Crystal  Space group  observed  Method  Calculated direct band gap [eV]
CdPb2Te3  C2  -  SCAN  1.172
zinc-blende magnesia  -  MgO (Fm-3m): band gap = 7.77 eV  GGA-PBE  3.492
ordered Ga0.5In0.5N  R-3m  Ga0.5In0.5N (alloy, wurtzite, P63mc): band gap = 1.75 eV (film, 295 K, optical absorption)  HSE  1.864
K2BiSbF12  Cmmm  -  r²SCAN  3.735